According to PBEsol, Ga3NAs2 in I-4m2, #119 has an elastic constant C44 of 59.20 GPa, a Poisson's ratio (Hill average) of 0.275, a Vickers hardness (empirical estimate) of 7.222 GPa, a longitudinal speed of sound in a polycrystal of 5.232 km/s, a transverse speed of sound in a polycrystal of 2.914 km/s and an elastic Debye temperature of 366.4 K.
At the PET-OMAD-S (machine-learned potential) level, SnSi7 in P3m1 shows an elastic constant C44 of 31.60 GPa, a Poisson's ratio (Hill average) of 0.284, a Vickers hardness (empirical estimate) of 6.055 GPa, a longitudinal speed of sound in a polycrystal of 6.618 km/s, a transverse speed of sound in a polycrystal of 3.636 km/s and an elastic Debye temperature of 433.4 K.
According to PET-OMAD-S (machine-learned potential), matlockite-type BaFCl in P4/nmm, #129 has an elastic constant C44 of 19.11 GPa, a Poisson's ratio (Hill average) of 0.314, a longitudinal speed of sound in a polycrystal of 3.867 km/s, a transverse speed of sound in a polycrystal of 2.015 km/s and an elastic Debye temperature of 237.1 K. In the lab, it shows a C44 of 20.4 GPa (sound velocities).
At the PET-OMAD-S (machine-learned potential) level, macedonite (PbTiO3) shows an elastic constant C44 of 54.01 GPa, a Poisson's ratio (Hill average) of 0.262, a longitudinal speed of sound in a polycrystal of 4.081 km/s, a transverse speed of sound in a polycrystal of 2.318 km/s and an elastic Debye temperature of 329.4 K. When it is measured, the C44 is 69 GPa (tetragonal), the Poisson's ratio is 0.2 (tetragonal perovskite) and the Debye temperature is 337 K (polycrystal, calorimetric, specific heat).
According to PET-OMAD-S (machine-learned potential), tetragonal PtS has an elastic constant C44 of 26.47 GPa, a Poisson's ratio (Hill average) of 0.399, a longitudinal speed of sound in a polycrystal of 4.111 km/s, a transverse speed of sound in a polycrystal of 1.685 km/s and an elastic Debye temperature of 215.4 K.
At the LDA level, sodium lithium arsenide (NaLi2As) in Fm-3m, #225 shows an elastic constant C44 of 36.39 GPa, a Poisson's ratio (Hill average) of 0.198, a longitudinal speed of sound in a polycrystal of 5.168 km/s, a transverse speed of sound in a polycrystal of 3.171 km/s and an elastic Debye temperature of 417.7 K.
At the PBEsol level, wurtzite InN in P6_3mc, #186 (+1.2% biaxial strain in the (0001) plane) shows an elastic constant C44 of 50.37 GPa, an energy relative to the unstrained cell of 3.146 meV/atom, a mean in-plane stress, positive in tension of 2.937 GPa, a Poisson's ratio (Hill average) of 0.312, a longitudinal speed of sound in a polycrystal of 5.397 km/s and a transverse speed of sound in a polycrystal of 2.820 km/s. Measurements on InN (P63mc) find a C44 of 55 GPa (film, grazing-incidence inelastic x-ray scattering).
At the PET-OMat-S (machine-learned potential) level, hcp Y shows an elastic constant C44 of 18.02 GPa, a Poisson's ratio (Hill average) of 0.275, a longitudinal speed of sound in a polycrystal of 3.636 km/s, a transverse speed of sound in a polycrystal of 2.026 km/s and an elastic Debye temperature of 209.7 K. Measurements on Y (P63/mmc) find a C44 of 24.7 GPa (α, hcp, single crystal), a Poisson's ratio of 0.258 (hcp), a longitudinal speed of sound of 4.3 km/s, a transverse speed of sound of 2.38 km/s (293 K) and a Debye temperature of 244.4 K (α, calorimetric, at 0 K).
At the bond-order (force field) level, wurtzite CdTe shows an elastic constant C44 of 14.07 GPa, a Poisson's ratio (Hill average) of 0.313, a longitudinal speed of sound in a polycrystal of 3.152 km/s, a transverse speed of sound in a polycrystal of 1.643 km/s and an elastic Debye temperature of 168.8 K. In experiments on CdTe (F-43m), the Poisson's ratio is 0.4, the longitudinal speed of sound is 3.08 km/s and the Debye temperature is 162.7 K (single crystal, from elastic constants). In experiments on CdTe (zincblende, F-43m), the transverse speed of sound is 1.7 km/s (300 K).